Calculated properties

DD-RSH-CAM gives ordered Rb₀.₅K₀.₅MgP [#99] a computed band gap E_g of 2.57 eV.
DFT (PBEsol) predicts that Rh₂Y₂Mg [#71] (at p = 1.5 GPa) has a cell volume per atom of 20.0 Å³/atom.
r2SCAN meta-GGA gives InKTe₂ [#119] a density of 4.610 g cm⁻³, a mean NN distance of 3.044 Å, an a-axis length of 4.389 Å, a c-axis lattice parameter of 15.30 Å and an average distance from the Te site to its 2 nearest neighbors of 2.818 Å.
r²SCAN+rVV10 predicts that ordered Sn₀.₂₅Ge₀.₇₅Se [#8] has an average nearest-neighbor distance around Ge (CN = 3) of 2.570 Å and an average nearest-neighbor distance around Sn (CN = 3) of 2.730 Å.
r²SCAN+SOC gives AuMgRbS₂ [#67] a ΔE_f of -1.20 eV per atom.
DFT (PBEsol) gives Ta3HfW2 [P4/mmm] (remark: without LO-TO splitting) a highest-frequency Γ mode without LO–TO splitting of 181 cm^-1.
RPA@r²SCAN predicts that PtCaN [#123] has a ΔE_f of -0.66 eV per atom.
r2SCAN meta-GGA gives ZrSnICl₅ [#1] (remark: doubtful: this method may have relaxed the cell to another structure than the given one) a directional harmonic mean hole mass ⟨1/m_h*⟩⁻¹ of 1.387 m_e and a highest phonon frequency at q = 0 for the cell used in the calculation of 350.8 cm^-1.
r²SCAN+D3(BJ) gives Sn₃Se₄Te₂ [#164] (-0.8% [112̄0] uniaxial strain) an a-axis length of 3.918 Å, a c-axis lattice parameter of 19.19 Å, a density of 6.067 g cm⁻³, a mean NN distance of 2.771 Å, a shortest Sn nearest-neighbour distance of 2.732 Å and a maximum distance from Sn to its first-shell neighbors of 2.904 Å.
LAK predicts that Ga₃Cs₃Sb₂AsH₃ [#146] has a CBM effective mass of 0.08 m_e.
optB86b-vdW predicts that CuPt₂ [#15] has a mean density of states in a window of roughly ±0.2 eV centred on E_F of 1.139 states/eV per atom.
N12 gives MoAs [#187] a cell volume per atom of 15.4 Å³/atom.
MACE-MPA-0 (machine-learned potential) gives Nb3PtN [Pmmm] a G_Hill of 67.46 GPa, a Young's modulus E in the Hill approximation of 183.1 GPa, a ν_VRH of 0.357, a longitudinal wave velocity of the polycrystalline aggregate of 5.294 km s⁻¹, a polycrystalline shear wave velocity of 2.494 km s⁻¹ and a θ_D^el of 339.3 K.
HSE06 hybrid DFT gives InZnCsBr₆ [#149] a density of 3.847 g cm⁻³, a mean NN distance of 2.758 Å, an a-axis length of 6.907 Å, a c-axis lattice parameter of 8.279 Å and an average nearest-neighbor distance around Br (CN = 2) of 2.665 Å.
HSE06 hybrid DFT gives PbSiS₂Se₂ [#5] a CBM effective mass of 0.65 m_e.
DFT (PBEsol) gives CaNaAt₃ [#194] a CBM effective mass of 0.24 m_e.
r2SCAN meta-GGA predicts that Sr2MgAu [Amm2] has a ΔE_f of -0.42 eV per atom.
DFT (PBEsol) predicts that Pt₂Sc₃Mg [#123] (remark: without LO-TO splitting) has a highest-frequency Γ mode without LO–TO splitting of 302 cm^-1.
PET-OMat-S (machine-learned potential) gives Co₂TaSb₂ [#164] a G_Hill of 17.71 GPa, a Young's modulus E in the Hill approximation of 43.93 GPa, an elastic constant C11 of 151.7 GPa, an elastic constant C12 of 40.75 GPa, an elastic constant C13 of -8.34 GPa and an elastic constant C33 of 21.60 GPa.
r2SCAN meta-GGA gives V2RhSi2 [P4/mbm] (on the lattice of Ti2RhSi2) a mean NN distance of 2.441 Å and an average distance from the V site to its 15 nearest neighbors of 2.912 Å.
r2SCAN meta-GGA gives Rh₅Ta₃ [#65] ((001) biaxial strain, ε_∥ = +1.6%, ε_⊥ = 0) a mean NN distance of 2.688 Å, a shortest Rh nearest-neighbour distance of 2.656 Å and a maximum distance from Rh to its first-shell neighbors of 2.939 Å.
r2SCAN meta-GGA predicts that Al₂Ag₂La [#139] has an a-axis length of 4.534 Å, a c-axis lattice parameter of 10.46 Å, a density of 6.308 g cm⁻³, a mean NN distance of 2.769 Å, a shortest Ag nearest-neighbour distance of 2.630 Å and a maximum distance from Ag to its first-shell neighbors of 2.630 Å.
HSE06 hybrid DFT predicts that InZn₂N [#166] has a computed band gap E_g of 0.00 eV.
HSE06+D3(BJ) gives ZrTiSe4 [P2/m] (-2% uniaxial strain along [010]) a computed band gap E_g of 0.00 eV.
HSE06 hybrid DFT predicts that CdAu₂SiSeS₂Te [#8] has a cell volume per atom of 25.5 Å³/atom.
DFT (PBEsol) predicts that Nb₃CN₂ [#46] has a ΔE_f of -0.97 eV per atom.
DFT (PBEsol) predicts that AuKRbAs [#11] (lattice fixed to that of RbKAgAs) has a min. optical phonon freq. at Γ (imag. as negative) of 44.72 cm^-1.
DFT (PBEsol) predicts that Nb₃K₂RbO₉ [#156] has an ε_s of 38.0.
PET-OMAD-S (machine-learned potential) gives ordered LiAl₀.₅Ga₀.₅Se₂ [#82] an elastic constant C44 of 24.90 GPa, a ν_VRH of 0.307, a longitudinal wave velocity of the polycrystalline aggregate of 3.944 km s⁻¹, a polycrystalline shear wave velocity of 2.081 km s⁻¹ and a θ_D^el of 243.8 K.
HISS gives NiAs-type AlAs [P63/mmc] a computed band gap E_g of 0.00 eV. Experimentally, AlAs (zinc blende, F-43m) has a band gap of 2.1 eV (photoresponse of surface barrier contact).
DFT (PBEsol) predicts that ZnGaCu [#129] has a ΔE_f of -0.01 eV per atom.
r2SCAN meta-GGA gives PbZnCu₂Se₄ [#82] (at p = 6 GPa) a mean density of states in a window of roughly ±0.2 eV centred on E_F of 0.186 states/eV per atom.